Task: estimate the DFT-PBEsol result for ScInN2 [P3m1] (-3% biaxial strain in the (0001) plane).
Answer: volume 14 Å³ per atom

Task: estimate the DFT-PBE result for theta-TaN [P-6m2, hexagonal] (at 3 GPa).
Answer: volume 11 Å³ per atom
As measured, TaN (P-6m2) at ambient pressure has a volume of 10.78 Å³/atom (diffraction).

Task: estimate the RPBE result for ordered Sc0.5Ga0.5N [P3m1, trigonal] (-3% biaxial strain in the (0001) plane).
Answer: volume 13 Å³ per atom

Q: What does DFT-PBEsol give for BaTe3 [P-42_1m, tetragonal]?
A: The volume is 33 Å³ per atom.

Task: estimate the DFT-PBEsol result for w-BN [P63mc] (at 4 GPa).
Answer: volume 6 Å³ per atom
Experimentally, BN (F-43m) at ambient pressure has a volume of 5.91 Å³/atom (diffraction).

Task: estimate the AM05 result for α-Sn [Fd-3m] (-2.4% uniaxial strain along [110]).
Answer: volume 35 Å³ per atom
Experimentally, unstrained Sn (Fd-3m) has a volume of 34.19 Å³/atom (diffraction).

Q: What does DFT-PBEsol give for α-MoB2 [P6/mmm] (at 20 GPa)?
A: The volume is 8 Å³ per atom.
In experiments on MoB2 (P6/mmm) at ambient pressure, the volume is 8.14 Å³/atom (diffraction).

Q: What does DFT (LDA) give for inverse perovskite Sc3InC?
A: The volume is 18 Å³ per atom.

Task: estimate the MACE-MPA-0 (machine-learned potential) result for B1 NbC (+1% biaxial strain in the (001) plane).
Answer: volume 12 Å³ per atom
When unstrained NbC (Fm-3m) is measured, the volume is 11.16 Å³/atom (diffraction).

Task: estimate the DFT-r2SCAN result for NbC2 [P6/mmm, hexagonal].
Answer: volume 9 Å³ per atom

Q: What does DFT-r2SCAN give for AlBAs2 [P-4m2, tetragonal] (at 2 GPa)?
A: The volume is 18 Å³ per atom.

Q: What does DFT-PBE give for hexagonal diamond Si?
A: The volume is 21 Å³ per atom.
As measured, Si (Fd-3m) has a volume of 20.02 Å³/atom (diffraction).

Task: estimate the GFN1-xTB (tight binding) result for B2NP [P3m1, trigonal] (+2.4% uniaxial strain along [1-100]).
Answer: volume 9 Å³ per atom

Task: estimate the DFT-r2SCAN result for delafossite LaCuO2 [R-3m, rhombohedral].
Answer: volume 18 Å³ per atom
Experiment gives it a volume of 18.10 Å³/atom (diffraction).

Q: What does AM05 give for α-Ti (at 1.5 GPa)?
A: The volume is 17 Å³ per atom.
In experiments on Ti (P63/mmc) at ambient pressure, the volume is 17.66 Å³/atom (diffraction).

Q: What does PET-OMat-S (machine-learned potential) give for TiWN [I41md]?
A: The volume is 12 Å³ per atom.

Task: estimate the DFT-PBEsol result for Ga2AlPSb2 [I-4m2, tetragonal].
Answer: volume 26 Å³ per atom

Task: estimate the DFT-r2SCAN result for B1 CdTe.
Answer: volume 28 Å³ per atom
Experiment gives CdTe (F-43m) a volume of 34.01 Å³/atom (diffraction).

Task: estimate the EAM (force field) result for V [Im-3m] (at 3 GPa).
Answer: volume 14 Å³ per atom
Experiment gives V (Im-3m) at ambient pressure a volume of 13.86 Å³/atom (diffraction).

Q: What does PET-OMAD-S (machine-learned potential) give for MgCu2 [Fd-3m, cubic]?
A: The volume is 14 Å³ per atom.
In experiments on it, the volume is 14.42 Å³/atom (diffraction).

Q: What does rSCAN give for B2 NiAl [Pm-3m]?
A: The volume is 12 Å³ per atom.
As measured, it has a volume of 11.96 Å³/atom (diffraction).

Q: What does DFT-PBE give for GaSb-I (at 1 GPa)?
A: The volume is 29 Å³ per atom.

Task: estimate the LAK result for ordered Mg0.5Zn0.5Te [P-4m2, tetragonal] (-4.5% biaxial strain in the (001) plane).
Answer: volume 31 Å³ per atom

Q: What does DFT-PBEsol give for AuCu3-type YIn3 (+1% biaxial strain in the (001) plane)?
A: The volume is 24 Å³ per atom.
Measurements on unstrained YIn3 (Pm-3m) find a volume of 24.33 Å³/atom (diffraction).

Q: What does DFT-PBEsol give for GeSiC2 [P-4m2]?
A: The volume is 11 Å³ per atom.

Q: What does DFT-r2SCAN give for Zr3Al [Pm-3m, cubic] (at 6 GPa)?
A: The volume is 20 Å³ per atom.
In the lab, Zr3Al (Pm-3m) at ambient pressure shows a volume of 21.18 Å³/atom (diffraction).

Task: estimate the SCAN result for 3C-SiC.
Answer: volume 10 Å³ per atom
In the lab, it shows a volume of 10.35 Å³/atom (diffraction).

Task: estimate the DFT-PBEsol result for ordered Mg0.5Zn0.5O [P3m1, trigonal] (+2% biaxial strain in the (0001) plane).
Answer: volume 12 Å³ per atom

Q: What does DFT-r2SCAN give for TiWRuC [P63mc]?
A: The volume is 13 Å³ per atom.

Q: What does rSCAN give for YNiSb [F-43m] (at 1 GPa)?
A: The volume is 21 Å³ per atom.
Experimentally, YNiSb (F-43m) at ambient pressure has a volume of 20.96 Å³/atom (diffraction).

Q: What does PBE+D4 give for wurtzite InN [P6_3mc, hexagonal] (+1.5% biaxial strain in the (0001) plane)?
A: The volume is 16 Å³ per atom.
Experiment gives unstrained InN (P63mc) a volume of 15.39 Å³/atom (diffraction).

Task: estimate the PET-OMAD-S (machine-learned potential) result for SrMg2Sb2 [C2/m, monoclinic].
Answer: volume 30 Å³ per atom
In experiments on SrMg2Sb2 (P-3m1), the volume is 29.96 Å³/atom (diffraction).